DFT-r2SCAN gives Cu1 La1 O3 (R-3c, no. 167) a lattice constant a of 5.496 Å, a lattice constant c of 13.16 Å, a density of 7.247 g/cm³, a mean distance to the nearest neighbour of 2.053 Å and a shortest distance from Cu to another atom of 1.949 Å. Measurements on it find a = 5.499, c = 13.217 Å (diffraction).